First-principles data

According to DD-r²SCANH, SrO (P63/mmc) (-2% biaxial strain in the (11-20) plane) has a computed smallest direct gap of 5.674 eV and a median energy of the optical transitions of 11.61 eV. When unstrained SrO (NaCl type, Fm-3m) is measured, the smallest direct gap is 5.79 eV (single crystal, 2 K, direct gap at X point).
According to HSE06, Zn4La3Si2 (P-62m) (on the lattice of Sc3Zn4Si2) has a bulk modulus of 179 GPa.
At the GW (G₀W₀@HSE06) level, PbAg2SnS4 (I222) (started as I222 (form 1)) shows a computed smallest direct gap of 1.224 eV.
According to LDA, Zn2LiSbSe4 (I-42m) (remark: doubtful: it includes the strain energy of another functional's geometry) has a formation energy of -0.5 eV/atom.
According to r²SCAN, Zr12AlSi5C6 (P-62m) has a density of states within about 0.4 eV of the Fermi level of 0.340 states/eV per atom.
At the HSE06 level, Rh2NiSe6 (C2/m) (remark: doubtful: it includes the strain energy of another functional's geometry) shows a formation energy of -0.5 eV/atom.
According to AM05, NbSTe (F-43m) has a density of states within about 0.4 eV of the Fermi level of 0.674 states/eV per atom.
According to r²SCAN+rVV10, TaWIrNi5 (Amm2) has a volume of 12 Å³/atom.
At the r²SCAN level, Pt3V2 (Cmcm) shows a computed band gap of 0.0 eV.
At the PBEsol level, TaLaO4 (I41/a) (at 15 GPa) shows a hole mass (harmonic mean over directions) of 2.039 m_e.
According to HSE06+D3(BJ), C6H8N2O2 (P21/c) (at 8 GPa) has a computed smallest direct gap of 3.107 eV and a hole mass (harmonic mean over directions) of 1.683 m_e.
At the r²SCAN level, Ni15CoFe4 (P4/mmm) shows a density of states within about 0.4 eV of the Fermi level of 0.710 states/eV per atom, a spin polarisation near the Fermi level of -59.79 % and a largest spin moment on one atom of 3.215 μB.
According to r²SCAN, ZnSnPb5Se7 (R3m) (at 6 GPa) has a change in volume of -9.729 %.
According to r²SCAN, ordered Al0.25In0.75P0.25Sb0.625As0.125 (Cm) has a density of 5.103 g/cm³, a mean distance to the nearest neighbour of 2.593 Å, a lattice constant a of 14.50 Å, a lattice constant b of 8.770 Å, a lattice constant c of 10.51 Å and a β of the conventional cell of 133.6 °.
At the HSE06 level, B-Ta2O5 (+0.5% biaxial strain in the (001) plane) shows a volume of 12 Å³/atom. Measurements on unstrained Ta2O5 (Pmmm) find a volume of 12.73 Å³/atom (diffraction).
At the LDA level, P (R-3m) (+2.4% uniaxial strain along [0001], other dimensions held) shows a computed smallest direct gap of 1.976 eV. Measurements on unstrained P (orthorhombic black phosphorus (A17), Cmce) find a band gap of 0.28 eV (optical spectroscopy).